Computed values

Na3Ti2Si2O8(PO4) in Cc | DFT-HSE06 | calculated smallest direct band-gap energy E_g,dir 4.79 eV | D_calc 3.04 g/cm³ | energy above the lowest-energy combination of other phases 24 meV per atom
rocksalt calcium sulfide in #225 | DFT-HSE06 | volume per atom 23 A^3/atom [observed: volume = 23.03 Å³/atom (diffraction)]